CuCa<sub>2</sub>O<sub>2</sub>Cl<sub>2</sub> [I4/mmm, tetragonal] / MACE-MPA-0 (machine-learned potential) / volume: 16.9 Å³/atom; vs expt.: volume = 15.99 Å³/atom (diffraction)